PBE predicts that In3GaAs2P2 [P-4m2, no. 115] (remark: without LO-TO splitting) has a highest phonon wavenumber at q = 0 (without LO–TO splitting) of 306 1/cm.
PBEsol predicts that heptascandium decachloride [C2/m, no. 12] ((001) biaxial strain, ε = -1%) has an a-axis lattice constant of 18.60 angstrom, a b lattice parameter of 3.463 angstrom, a cell length c of 12.29 angstrom, a crystal density of 2.810 g/cm3, an average nearest-neighbor distance ⟨dNN⟩ of 2.501 angstrom and a minimum distance from Sc to its nearest neighbors of 2.421 angstrom. When Sc7Cl10 (C2/m) is measured, a = 18.62, b = 3.537, c = 12.25 Å (single crystal, single-crystal X-ray diffraction, on the paper's own axes).
PBEsol gives PbTi2SiO8 [P3m1] (at 4 GPa) a computed band-gap energy of 2.0 eV.
r2SCAN gives Sn2PbSi5 [Cmm2, no. 35] ((001) biaxial strain, ε = -1%) a density of states within about 0.2 eV of the Fermi energy of 0.052 states/eV per atom, an energy relative to the unstrained structure of 1.893 meV atom⁻¹ and an average in-plane stress (tensile positive) of -1.192 GPa.